Calculated properties

rhombohedral Sb₄Se₃ in No. 166 by HSE06+D3(BJ) => calculated energy separation between the highest filled and lowest empty states 0.050 eV
triclinic lithium cadmium borate in No. 2, (001)-oriented surface, film thickness 16.5 Å by DFT-HSE06 => calculated minimum direct energy gap 4.507 eV
tetragonal Ti-Pd compound TiPd₃ in No. 139 by r2SCAN-L => D(E) averaged from about 0.2 eV below to about 0.2 eV above EF 0.511 states/eV per atom, avg. Fermi velocity vF 3.612 10⁵ m/s
PdIn in Pm-3m, Mn substituting for In, 1 in 16 by DFT-PBEsol (remark: doubtful) => substitution energy E_sub 0.7 eV
orthorhombic Y-Pt-Ag compound YPtAg in No. 63, (010)-oriented surface, film thickness 19.0 Å by r2SCAN+SOC => surface energy γ 1.6 J/m²
monoclinic Ca-Ir-Ag compound Ca₆IrAg₅ in No. 12, point defect Cd_{Ag} (next to 8 Ca), 1 in every 15 substituted by HISS => D(E) averaged from about 0.4 eV below to about 0.4 eV above EF 0.474 states/eV per atom
tetragonal Ti-Mo-Rh compound Ti₂Mo₂Rh in No. 139 by MN15-L => D(E) averaged from about 0.4 eV below to about 0.4 eV above EF 0.500 states/eV per atom
hexagonal Ti₄C₂AsP in No. 187, (11-20)-oriented surface, film thickness 6.3 Å by DFT-PBEsol => vacuum work function 4.0 eV
orthorhombic magnesium manganese selenide (Mg₂MnSe₃) in No. 44, (100)-oriented surface, film thickness 4.2 Å by DFT-PBEsol (remark: not the ground state) => max. atomic spin moment ms 4.222 μ_B
trigonal magnesium mercury telluride (MgHgTe₂) in No. 156, (11-20)-oriented surface, film thickness 4.6 Å by DFT-HSE06 => calculated minimum direct energy gap 2.923 eV
rhombohedral samarium thallium sulfide (SmTlS₂) in No. 166, point defect Bi_{Sm}, 1 in every 7 substituted by PET-OMat-S (machine-learned potential) => substitution energy E_sub 4.2 eV
TaSiP in P4/nmm, (100) surface, 5.1 Å film by r2SCAN+SOC => surface energy γ 2.3 J/m²
tetragonal Zr-Au-In compound Zr₄AuIn₃ in No. 123, (110)-oriented surface, film thickness 4.4 Å by r2SCAN+D3(BJ) => D(E) averaged from about 0.2 eV below to about 0.2 eV above EF 1.659 states/eV per atom
monoclinic Co-Pd compound CoPd₇ in No. 12 by DFT-r2SCAN => lattice parameter along the a axis 5.464 Å, unit-cell edge length b 5.463 Å, lattice constant c 8.291 Å
Ca2BiSb in R3m, (11-20) surface, 9.8 Å film by DFT-HSE06 => calculated minimum direct energy gap 0.254 eV
tetragonal Zr-In-Al compound Zr₂InAl in No. 123, (110)-oriented surface, film thickness 8.6 Å by DFT (LDA) => calculated band gap 0.0 eV
tetragonal zirconium cobalt nickel silicide (Zr₂CoNi₃Si₄) in No. 115 by PBEsol+DMFT => largest long-lived d-shell local moment in the paramagnetic state 0.317 μ_B, maximum equal-time d-shell moment 1.390 μ_B
monoclinic Zr₃Se₄Te₂ in No. 12, isolated sheet, 1-layer-thick film by HSE06+D3(BJ) => calculated minimum direct energy gap 0.721 eV
orthorhombic Ca-Ir-Ga compound Ca₂Ir₂Ga in No. 71, (100)-oriented surface, film thickness 6.0 Å by TM => vacuum work function 3.7 eV
tetragonal iron cobalt tin silicide (Fe₄Co₂SnSi) in No. 115 by r2SCAN+rVV10 => D(E) averaged from about 0.4 eV below to about 0.4 eV above EF 0.615 states/eV per atom, electron spin polarization in an energy window around EF -37.18 %, max. atomic spin moment ms 2.947 μ_B
monoclinic Pt-Ni compound Pt₅Ni₇ in No. 12, (001)-oriented surface, film thickness 5.5 Å by MEAM (force field) => surface energy γ 1.9 J/m²
Pt9ZnIn2 in P4/mmm, Ga substituting for In, 1 in 4 by DFT-PBEsol => D(E) averaged from about 0.4 eV below to about 0.4 eV above EF 0.699 states/eV per atom
cubic Sc₃SiC in No. 221 by MGGAC => D(E) averaged from about 0.4 eV below to about 0.4 eV above EF 0.423 states/eV per atom
monoclinic lead cadmium telluride (Pb₄CdTe₅) in No. 12, (100)-oriented surface, film thickness 3.9 Å by vdW-DF => ionisation energy 4.2 eV
rhombohedral ZnCaAsH in No. 166, point defect v_{H}⁰, supercell size: 56 atoms by DFT-HSE06 => calculated largest gap near EF 0.676 eV, calculated energy separation between the highest filled and lowest empty states 0.676 eV, net magnetic moment of the simulation cell (spin only) 1 μ_B, max. atomic spin moment ms 0.114 μ_B
tetragonal barium cobalt nitride (Ba₂CoN₂) in No. 139, (001)-oriented surface, film thickness 12.7 Å by DFT-r2SCAN (remark: doubtful) => vacuum work function 1.5 eV
tetragonal La-Ni-Ga compound La₂Ni₂Ga in No. 127, (100)-oriented surface, film thickness 7.2 Å by DFT-PBEsol => surface energy γ 1.2 J/m²
tetragonal Fe₄Co₈Si₃Ge in No. 123 by MS-PBEl => magnetization M 1.4 μ_B/atom
monoclinic manganese titanium oxide (Mn₂Ti₃O₈) in No. 12 by DFT-r2SCAN (remark: not the ground state) => atomic volume 11 Å³ per atom
C54 titanium disilicide in No. 70, (110)-oriented surface, film thickness 6.2 Å by DFT-HSE06 => calculated band gap 0.0 eV [observed: bulk TiSi2 (Fddd): band gap 0 eV (a metal, no gap)]
rhombohedral potassium mercury phosphide (K₄HgP₂) in No. 166, (11-20)-oriented surface, film thickness 14.0 Å by WC => calculated band gap 0.6 eV
In7P4Sb3 in P1, neutral In-on-P antisite (site 3 of 4), 28-atom cell, from the pure elements by DFT-HSE06 (remark: doubtful: it includes the strain energy of another functional's geometry) => defect formation energy 2.3 eV